BaMnO3 (P63mc): calculated and measured properties

Lattice constant c
- expt.: 4.816 Å (powder X-ray diffraction)
- calculated, BEEF-vdW: 4.856 Å
- calculated, RPBE: 4.913 Å
- calculated, vdW-DF2: 4.91 Å
- calculated, revPBE: 4.891 Å
- calculated, LAK: 4.864 Å
- calculated, PBE+U: 4.96 Å
- calculated, GGA-PBEsol: 4.862 Å
- calculated, BLYP: 4.921 Å
- calculated, GGA-PBE: 4.825 Å

Density
- expt.: 6.06 g/cm³ (α, BaNiO3 type, pycnometry)
- calculated, GGA-PBEsol: 5.956 g/cm³

Lattice constant a
- expt.: 5.7 Å (powder X-ray diffraction)
- expt.: 5.672 Å (α, BaNiO3 type, X-ray diffraction)
- calculated, GGA-PBE: 5.753 Å
- calculated, BEEF-vdW: 5.785 Å
- calculated, LAK: 5.774 Å
- calculated, revPBE: 5.825 Å
- calculated, PBE+U: 5.775 Å
- calculated, BLYP: 5.861 Å
- calculated, RPBE: 5.851 Å
- calculated, vdW-DF2: 5.854 Å
- calculated, GGA-PBEsol: 5.641 Å

Highest zone-center phonon (calculated without LO-TO splitting)
- expt.: 660 cm⁻¹ (single crystal, 295 K, Raman)
- expt.: 663 cm⁻¹ (polycrystal, 300 K, infrared reflectivity)
- calculated, vdW-DF2: 615 cm⁻¹
- calculated, GGA-PBEsol: 666 cm⁻¹
- calculated, LDA: 687 cm⁻¹
- calculated, LAK: 666 cm⁻¹
- calculated, revTPSS: 660 cm⁻¹
- calculated, r2SCAN+rVV10: 680 cm⁻¹
- calculated, r2SCAN+D3: 679 cm⁻¹
- calculated, GGA-PBE: 645 cm⁻¹
- calculated, rVV10: 636 cm⁻¹
- calculated, optB88-vdW: 650 cm⁻¹
- calculated, r2SCAN+D4: 679 cm⁻¹
- calculated, rev-vdW-DF2: 652 cm⁻¹
- calculated, r²SCAN: 676 cm⁻¹
- calculated, BLYP: 632 cm⁻¹